How well do first-principles methods describe C8H10I2 (C2/c)?

Volume
- calculated, r2SCAN+rVV10: 12.16 Å³/atom
- lab: 13.17 Å³/atom (293 K, diffraction)